{"compound": "GeSi2", "space_group": "C2/m", "system": "-1.5% uniaxial strain along [100]", "method": "DFT (LDA)", "theoretical Eg^dir [eV]": 0.365}
{"compound": "SnGe2SiO8", "space_group": "P2/m", "system": "+1% biaxial strain in the (001) plane", "method": "DFT-PBEsol", "theoretical Eg^dir [eV]": 1.586}
{"compound": "PbFI", "system": "atomically thin sheet, biaxial in-plane strain ε = +1.5%", "method": "DFT-HSE06", "theoretical Eg^dir [eV]": 3.570}
{"compound": "CuAu-I Ga0.5Al0.5As", "method": "RPBE", "theoretical Eg^dir [eV]": 1.312}
{"compound": "Be3MgO4", "space_group": "I-42m", "system": "-1.5% biaxial strain in the (100) plane", "method": "DFT-PBE", "theoretical Eg^dir [eV]": 5.760}
{"compound": "orthorhombic germanium monosulfide", "space_group": "Pnma", "system": "under uniaxial strain of -2% in the [001] direction", "method": "GW (G0W0@PBE)", "theoretical Eg^dir [eV]": 1.489, "experiment": "unstrained GeS (Pnma): smallest direct gap 1.59 eV (single crystal, 295 K, photoreflectance)"}
{"compound": "HfAg4S4", "space_group": "I-42m", "method": "DFT-HSE06", "theoretical Eg^dir [eV]": 2.735}
{"compound": "zinc-blende indium phosphide", "space_group": "F-43m", "system": "+2% [111] uniaxial strain, lateral dimensions fixed", "method": "PBE+D3(BJ)", "theoretical Eg^dir [eV]": 0.390, "experiment": "unstrained InP (sphalerite, F-43m): band gap 1.35 eV (at Γ)"}
{"compound": "molybdenum disulfide", "system": "atomically thin sheet, at the lattice parameters of MoSe2", "method": "PBE0@PBE", "theoretical Eg^dir [eV]": 2.446}
{"compound": "NaH2OCl", "space_group": "Cmcm", "system": "under an applied pressure of 3 GPa", "method": "HSE06@PBE", "theoretical Eg^dir [eV]": 7.045}
{"compound": "ZrHf2GeO8", "space_group": "P-4m2", "method": "DFT-PBE", "theoretical Eg^dir [eV]": 1.201}
{"compound": "β-NaFeO2-type zinc germanium nitride", "system": "(001)-plane biaxial strain: +3%, cell clamped out of plane", "method": "DFT-PBE", "theoretical Eg^dir [eV]": 1.480, "experiment": "unstrained ZnGeN2 (orthorhombic, Pna21): band gap 3.3 eV (direct)"}